We ran PBE0 on Na2HgGeO4 (No. 25) and found that its calculated band gap Eg is 1.65 eV.
We ran DFT-PBE on TiSnS4 (No. 74) (under 4 GPa) and found that its calculated band gap Eg is 0.00 eV.
When B2 RuAl (No. 221) (+2% equibiaxial strain in (001), other strain components zero) is calculated with DFT-PBEsol, the calculated band gap Eg is 0.00 eV. Experiment gives unstrained RuAl (Pm-3m) a band gap of 0 eV (metallic, no gap).
We ran HSE06@PBE on baddeleyite-type NbNO (No. 14) (biaxial ε∥ = +3%, (001) plane) and found that its calculated band gap Eg is 2.93 eV. In the lab, NbNO (P21/c) shows an optical gap of 2.1 eV (at an unstated temperature, on a film).